DFT results

crystal	space group	case	expt.	functional	remark	direction-averaged hole mass mh (harmonic mean) [m_0]
Cs2PbGeI6	Fm-3m, No. 225	-	-	PBEsol	-	0.072
ordered GeS0.25Se0.5Te0.25	Pm, No. 6	+3% uniaxial strain along [001]	-	PBEsol	doubtful	0.488
Pb3HfTi2O9	Cmmm	at 4 GPa	-	LDA	-	0.416
β-ZnP2	P21/c, No. 14	-	hole mass = 4.27 m_e (along a, exciton reflectivity and transmission spectra)	PBE	-	0.392